Simulation summary

PET-OMat-S (machine-learned potential) gives a (010) slab of indium gallium aluminum phosphide InGa₂AlP₄ (space group Cm) (5.9 Å thin film) a surface energy per unit area of 0.67 J m⁻². MACE-MPA-0 (machine-learned potential) predicts that a (11-20) slab of silver indium telluride AgInTe₂ (space group R-3m) (4.2 Å thin film) has a surface energy per unit area of 0.10 J m⁻². PBE0@PBE predicts that the (010) surface of GaAl3As3Sb (space group Cm) (6.1 Å film) (remark: doubtful: the step to a band edge, which was taken from another method's bands, may not hold here) has a CBM depth below vacuum of 4.50 eV. PET-MAD-S 1.6 (machine-learned potential) gives a (100) slab of silver lithium sulfide AgLiS (space group Cmcm) (4.5 Å thin film) a surface energy per unit area of 0.39 J m⁻². DFT-PBEsol gives the (10-10) surface of Li3Bi (space group P63/mmc) (8.3 Å film) (remark: doubtful: it includes the strain energy of another functional's geometry) a surface energy per unit area of 0.92 J m⁻². WC predicts that cubic SrF₂ (remark: doubtful: it includes the strain energy of another functional's geometry) has an E_form of -3.94 eV/atom. When it is measured, the formation enthalpy is -289 kcal/mol (298 K). SCAN gives CaMgSnPBr₃ (space group Pmmm) (remark: doubtful: the cell and its end members may not have kept one structure) an E_mix (ref. Mg₂SnPBr₃ and Ca₂SnPBr₃, both P4/mmm) of 13.77 meV/atom. DFT-PBE gives a Sc_Lu center in lutetium tantalum oxide LuTaO₄ (space group P2/c) (1 out of 4) a substitution energy of 0.69 eV. DFT-PBEsol predicts that a (11-20) film of CrB2 (about 7 Å thick, with W for the outermost Cr) has a net magnetization of 0.09 μB/atom. PET-OMat-S (machine-learned potential) gives a V_C× center (site 3 of 3) in Si₆C₅Ge (space group R3) (pure-element reservoirs, 24-atom supercell) an E_f of 2.93 eV. DFT-PBEsol predicts that a (001) slab of Pb (space group Fm-3m) (14.8 Å thin film) (remark: doubtful: the k-mesh, or the interpolation on it, may be too coarse) has a density of states within about 0.2 eV of the Fermi energy of 0.470 states/eV per atom. PBE+D3(BJ) predicts that an As_O center in KBe₂BO₃F₂ (space group R32) (1 out of 12) has a net magnetic moment of the simulation cell (spin only) of 1 Bohr magnetons and a maximum spin magnetic moment on a single atom of 0.371 Bohr magnetons. rigid-ion Morse (force field) predicts that SiGe3O8 (space group P3m1) has a mean atomic volume of 19.8 A^3/atom. PBE0@PBE gives the (010) surface of SnSi2Ge3 (space group Imm2) (18.2 Å film, hydrogen-capped) a calculated minimum direct band gap of 1.756 eV. DFT-PBEsol gives Si₅C₃Ge₂ (space group Cm) (remark: doubtful: it relaxed to a cell whose proportions differ from the given one's by over 8%) an E_form of 0.18 eV/atom. DFT-PBE predicts that rutile-type VF₂ has a maximum spin magnetic moment on a single atom of 2.699 Bohr magnetons. DFT-PBE predicts that a (11-20) slab of magnesium zinc oxide MgZn₂O₃ (space group P3m1) (8.0 Å thin film) has an E_vac − E_VBM of 5.59 eV. DFT (r2SCAN) predicts that a (001) slab of rock-salt VC (10.3 Å thin film) has a density of states within about 0.2 eV of the Fermi energy of 0.540 states/eV per atom. DFT-PBEsol gives a P_O center (next to 3 Cd and 3 Zn) in magnesium cadmium zinc oxide MgCdZnO₃ (space group P3m1) (1 out of 12) a calculated E_LUMO − E_HOMO of 0.000 eV. DFT-PBEsol gives a (010) slab of BiSb₃Te₆ (space group Cm) (6.4 Å thin film) an electron work function of 4.64 eV. r²SCAN+rVV10 gives a (11-20) slab of PbSnSSe (space group R3m) (6.4 Å thin film) a CBM depth below vacuum of 3.93 eV. DFT (LDA) gives a (0001) slab of 2H-Ag (11.7 Å thin film) (remark: doubtful: it includes the strain energy of another functional's geometry) a surface energy per unit area of 1.18 J m⁻². Experiment gives Ag (Fm-3m) a mean surface energy of 1.14 J/m². DFT-PBE gives a Liᵢ× center in CGeSi₁₄ (space group P-4m2) (pure-element reservoirs, 32-atom supercell) (remark: doubtful: it includes the strain energy of another functional's geometry) an E_f of 0.43 eV. MACE-MPA-0 (machine-learned potential) gives FePdAs₂Se₂ (space group P2₁) an E_form of -0.30 eV/atom. DFT (LDA) predicts that a V_Ti× center in titanium chromium carbide TiCrC₂ (space group R-3m) (28-site supercell) has a density of states within about 0.4 eV of the Fermi energy of 0.518 states/eV per atom. MACE-MPA-0 (machine-learned potential) gives AlIn₃Sb₃N (space group R3m) a mean atomic volume of 28.0 A^3/atom. DFT (r2SCAN) gives a (111) surface slab of Sn (slab thickness of about 8 Å) a density of states within about 0.2 eV of the Fermi energy of 0.613 states/eV per atom. PBEsol+D3 gives a two-dimensional crystal of ZnGeBr₆ (space group R3) (layer count 5) (remark: doubtful) a CBM depth below vacuum of 5.70 eV. PBE0@PBE predicts that a (10-10) slab of layered hexagonal AlN (14.3 Å thin film) has a calculated minimum direct band gap of 3.756 eV. Experimentally, AlN (F-43m) has a smallest direct gap of 5.93 eV (film, spectroscopic ellipsometry). DFT (r2SCAN) predicts that a Bi_Sn center (next to 3 S and 3 Se) in Sn₄S₅Se₃ (space group R3m) (1 out of 8) has a unit-cell parameter a of 7.498 Å, a unit-cell edge length c of 18.89 Å, an average of the 6 shortest interatomic distances from the doping site of 2.798 Å and a change in average atomic volume of 2.009 %. DFT-PBEsol predicts that the (110) surface of CoCu2 (space group I4/mmm) (3.5 Å film) has an electron work function of 4.83 eV. PET-OMat-S (machine-learned potential) gives a V_Ga× center (next to 2 As and 2 Sb) in Ga₂SbAs (space group P-4m2) (pure-element reservoirs, 24-atom supercell) an E_f of 2.23 eV.